First-principles data

crystal, symmetry, case, functional, result, expt.
AsCsO₃, No. 59, -, DFT (PBEsol), ΔE_f -1.35 eV/atom, -
ZnSe, Fm-3m, +3% biaxial strain in the (001) plane, r2SCAN meta-GGA, electronic density of states near the Fermi level (within about 0.2 eV) 0.281 states/eV per atom; avg. Fermi velocity v_F 3.979 10⁵ m/s; energy difference ΔE with respect to the unstrained lattice 12.54 meV atom⁻¹; half-trace of the in-plane stress tensor (compression negative) 3.305 GPa, -
Au₄BaSr, No. 191, -, PET-OMat-S (machine-learned potential), bulk modulus B 46 GPa, -
Ba₂BrClH₂O₂, No. 156, on the lattice of Sr2H2O2ClBr, DFT (PBEsol), softest optical mode frequency at q = 0 (negative if unstable) 37.14 cm⁻¹, -
O₆PbSb₂, No. 12, -, evGW0@r2SCAN, theoretical E_g 3.11 eV, "O6PbSb2 (P-31m): band gap = 3.54 eV (powder, UV-vis diffuse reflectance)"
CaNaSb, No. 216, -, DFT (PBEsol), ΔE_f -0.76 eV/atom, -
Si₂Sn, No. 74, -2.25% biaxial strain in the (001) plane, DFT (PBEsol), electronic density of states near the Fermi level (within about 0.2 eV) 0.187 states/eV per atom; energy difference ΔE with respect to the unstrained lattice 7.655 meV atom⁻¹; half-trace of the in-plane stress tensor (compression negative) -2.174 GPa, -
I₆MnNa₂Sn, No. 146, -, r2SCAN meta-GGA, average volume per atom 37.4 Å³ per atom, -
CaRhSn3, I4mm, -, BEEF-vdW, ΔE_f -0.43 eV/atom, -
LaPdNiZn, R3m, -, MS2, electronic density of states near the Fermi level (within about 0.2 eV) 0.494 states/eV per atom; avg. Fermi velocity v_F 4.344 10⁵ m/s, -
ScBiO4, C2/c, -, DFT (PBEsol), average volume per atom 11.8 Å³ per atom, -
AlTaZr₄, No. 38, -, EAM (force field), bulk modulus B 90 GPa, -